crystal & space group & case & method & remark & result & experiment \\
\hline
InGa$_{3}$N$_{4}$ & P3m1, #156 & -0.5% biaxial strain in the (0001) plane & GFN1-xTB (tight binding) & - & total energy per atom referenced to zero strain 0.387 meV atom⁻¹; average in-plane stress (σ$_{xx}$ + σ$_{yy}$)/2 (tensile > 0) -0.926 GPa & - \\
Hf$_{2}$TiNbN$_{4}$ & Imma, #74 & Imma order with 62% unlike pairs & PET-MAD-S 1.6 (machine-learned potential) & - & G$_{Hill}$ 113.4 GPa; Young's modulus (Voigt–Reuss–Hill average) 293.1 GPa; max. Γ phonon freq. (computed cell) 587.4 1/cm; E − E(P2/m ordering) 10.79 meV atom⁻¹; ν (Hill average) 0.292; aggregate compressional wave velocity V$_{P}$ 6.059 km/s & - \\
AgP$_{2}$BiSe$_{6}$ & - & 2D sheet & HSE06+D3(BJ) & doubtful & EA 4.02 eV & - \\
CuO (cupric oxide) & - & 2D sheet, +1.2% uniaxial strain in its plane, at right angles to a shortest lattice vector & PBEsol & - & E$_{vac}$ − E$_{F}$ 5.04 eV & - \\
tetragonal zirconia & - & +1% uniaxial strain along [001], other dimensions held & rigid-ion Morse (force field) & doubtful & total energy per atom referenced to zero strain 2.209 meV atom⁻¹; σ (uniaxial, tension positive) 6.473 GPa & - \\
PbSi$_{2}$N$_{4}$ & I$\bar{4}$2d, #122 & - & PBE & doubtful & formation energy from the elements -0.19 eV per atom & - \\
wurtzite cadmium telluride & P6$_{3}$mc, #186 & started as Cmc21 & r²SCAN+D3(BJ) & - & formation energy from the elements -0.52 eV per atom & CdTe (F-43m): formation enthalpy = -100.7 kJ/mol (298.15 K, calorimetry) \\
InGaP2 & P3m1 & -4.5% biaxial strain in the (0001) plane & PBEsol & without LO-TO splitting & highest Γ-point phonon frequency 389 1/cm & unstrained InGaP2 (alloy, F-43m): highest zone-centre phonon = 372 cm⁻¹ (infrared transmission) \\